MnHf$_{2}$Ba$_{3}$O$_{9}$ (space group P$\bar{3}$m1) by HSE06 -> maximum atom-resolved spin moment 2.940 Bohr magnetons
Pb3Sn2Se2Te3 (space group R3m), (11-20) surface, 4.4 Å film by HSE06 -> mean nearest-neighbor separation 2.866 Å, vertical distance between the film's topmost and bottommost nuclei 2.124 Å, shortest nearest-neighbor distance 2.745 Å
BiPdCa, film with its surfaces parallel to the (100) planes, ~11 Å thick, indexed on the ordered crystal's axes, outermost Bi replaced by In by PBEsol -> electron work function 3.9 eV
ScGa$_{2}$YN$_{4}$ (space group Pmm2) by PBEsol -> average volume per atom 14 Å³ per atom
Hf2Si (space group I4/mcm), Pd substituting for Hf, 1 in 16 by r2SCAN -> length of lattice vector a 6.492 Å, lattice parameter c 5.188 Å, ⟨d$_{NN}$⟩ (dopant site, 15-fold coordination) 3.146 Å, atomic volume change ΔΩ/Ω$_{0}$ -1.317 %
SrIrSi (space group P4/nmm) by MACE-MPA-0 (machine-learned potential) (remark: doubtful: it relaxed to a cell whose proportions differ from the given one's by over 8%) -> incompressibility 39 GPa
PtSTe (space group C2/m), neutral sulfur-on-platinum antisite defect, 36-site supercell, all Δμ = 0 relative to the elemental phases by r2SCAN+rVV10 -> formation energy 2.2 eV
BaZn2AlGe (space group C2) by BLYP -> calculated electronic band gap 0.0 eV
CuRh$_{2}$Zr (space group P4/mmm) by r2SCAN -> length of lattice vector a 4.015 Å, lattice parameter c 3.661 Å
Sr$_{3}$NBi (space group P6$_{3}$/mmc), substitutional phosphorus on the nitrogen site, substitution level 1/6 by DD-r2SCANH -> calculated width of the largest electronic gap close to E$_{F}$ 0.998 eV, calculated energy separation between the highest filled and lowest empty states 0.998 eV; vs lab value: undoped Sr3NBi (Pm-3m): band gap = 0.89 eV (powder, diffuse reflectance)
orthorhombic perovskite strontium stannate (space group Pnma), substitutional indium on the tin site, x_In = 25% by SOGGA (remark: doubtful: the moment doesn't fit the electron count, so bands are partly filled on this k-mesh) -> total spin magnetic moment of the cell 0.789 Bohr magnetons, maximum atom-resolved spin moment 0.079 Bohr magnetons
PtNbGe (0 1 0) surface (space group P2$_{1}$/m), d$_{slab}$ = 7.8 Å by r2SCAN -> DOS near E$_{F}$ (about ±0.2 eV) 0.528 states/eV per atom